Q: What does r2SCAN+rVV10 give for rhombohedral CsInAl2I8 [R-3, rhombohedral] (remark: without LO-TO splitting)?
A: The highest-frequency Γ mode without LO–TO splitting is 350 cm⁻¹.

Q: What does r2SCAN meta-GGA give for rhombohedral CaAl2As2 [R-3m, rhombohedral] (remark: without LO-TO splitting)?
A: The highest-frequency Γ mode without LO–TO splitting is 430 cm⁻¹.

Task: estimate the r2SCAN meta-GGA result for BaLaInO4 [P21/c] (remark: without LO-TO splitting).
Answer: highest-frequency Γ mode without LO–TO splitting 662 cm⁻¹

Q: What does r2SCAN meta-GGA give for tetragonal strontium carbide [I4/mmm, tetragonal] (remark: without LO-TO splitting)?
A: The highest-frequency Γ mode without LO–TO splitting is 1905 cm⁻¹.
Experiment gives SrC2 (I4/mmm) a highest zone-centre phonon of 1850 cm⁻¹ (powder).

Task: estimate the r2SCAN meta-GGA result for monoclinic MgRuO4 [P21/c, monoclinic] (remark: without LO-TO splitting).
Answer: highest-frequency Γ mode without LO–TO splitting 748 cm⁻¹

Task: estimate the r2SCAN meta-GGA result for trigonal TlPt2S3 [P-3m1, trigonal] (remark: without LO-TO splitting).
Answer: highest-frequency Γ mode without LO–TO splitting 352 cm⁻¹

Task: estimate the r2SCAN meta-GGA result for triclinic Cu3Nb2O8 [P-1, triclinic] (remark: without LO-TO splitting).
Answer: highest-frequency Γ mode without LO–TO splitting 869 cm⁻¹
As measured, it has a highest zone-centre phonon of 886 cm⁻¹ (powder, 295 K, Raman).

Task: estimate the r2SCAN+rVV10 result for monoclinic Sr2Mg2As3 [C2/m, monoclinic] (remark: without LO-TO splitting).
Answer: highest-frequency Γ mode without LO–TO splitting 324 cm⁻¹

Task: estimate the r2SCAN+rVV10 result for triclinic BaZnSn2F8 [P-1, triclinic] (remark: without LO-TO splitting).
Answer: highest-frequency Γ mode without LO–TO splitting 439 cm⁻¹

Q: What does r2SCAN meta-GGA give for SrIn2N2 [P63/mmc] (remark: without LO-TO splitting)?
A: The highest-frequency Γ mode without LO–TO splitting is 499 cm⁻¹.

Q: What does r2SCAN meta-GGA give for Pt2Ga2O7 [Fd-3m] (remark: has imaginary modes; without LO-TO splitting)?
A: The highest-frequency Γ mode without LO–TO splitting is 809 cm⁻¹.

Q: What does r2SCAN+rVV10 give for Bi2Sn3S8 [C2/m] (remark: has imaginary modes; without LO-TO splitting)?
A: The highest-frequency Γ mode without LO–TO splitting is 330 cm⁻¹.

Task: estimate the r2SCAN+U+rVV10 result for InSnVF6 [P1] (remark: without LO-TO splitting).
Answer: highest-frequency Γ mode without LO–TO splitting 537 cm⁻¹

Task: estimate the r2SCAN meta-GGA result for Ba6Os2ON6 [R-3] (remark: without LO-TO splitting).
Answer: highest-frequency Γ mode without LO–TO splitting 887 cm⁻¹

Task: estimate the r2SCAN meta-GGA result for chalcopyrite BeGeN2 (remark: without LO-TO splitting).
Answer: highest-frequency Γ mode without LO–TO splitting 786 cm⁻¹

Q: What does r2SCAN+rVV10 give for orthorhombic Ag2GeTe2S [Cmc21, orthorhombic] (remark: without LO-TO splitting)?
A: The highest-frequency Γ mode without LO–TO splitting is 321 cm⁻¹.

Q: What does r2SCAN+rVV10 give for monoclinic MnGeS3 [P21/c, monoclinic] (remark: without LO-TO splitting)?
A: The highest-frequency Γ mode without LO–TO splitting is 445 cm⁻¹.

Q: What does r2SCAN+U give for NaNiF3 [Pnma] (remark: without LO-TO splitting)?
A: The highest-frequency Γ mode without LO–TO splitting is 519 cm⁻¹.

Q: What does r2SCAN+U give for cubic barium iron tantalate (Ba2FeTaO6) [Fm-3m, cubic] (remark: without LO-TO splitting)?
A: The highest-frequency Γ mode without LO–TO splitting is 792 cm⁻¹.

Task: estimate the r2SCAN meta-GGA result for 51R-silicon carbide (remark: without LO-TO splitting).
Answer: highest-frequency Γ mode without LO–TO splitting 969 cm⁻¹
As measured, SiC (3-layer polytype, F-43m) has a highest zone-centre phonon of 795 cm⁻¹ (Raman).

Q: What does r2SCAN meta-GGA give for trigonal BiRhTiO6 [P312, trigonal] (remark: without LO-TO splitting)?
A: The highest-frequency Γ mode without LO–TO splitting is 645 cm⁻¹.

Q: What does r2SCAN+rVV10 give for orthorhombic Ba3Te2S [Immm, orthorhombic] (remark: without LO-TO splitting)?
A: The highest-frequency Γ mode without LO–TO splitting is 172 cm⁻¹.

Task: estimate the r2SCAN+rVV10 result for orthorhombic Ag2SnSiTe4 [Fmm2, orthorhombic] (remark: without LO-TO splitting).
Answer: highest-frequency Γ mode without LO–TO splitting 355 cm⁻¹

Q: What does r2SCAN meta-GGA give for monoclinic Sr2InHfO6 [P21/c, monoclinic] (remark: without LO-TO splitting)?
A: The highest-frequency Γ mode without LO–TO splitting is 731 cm⁻¹.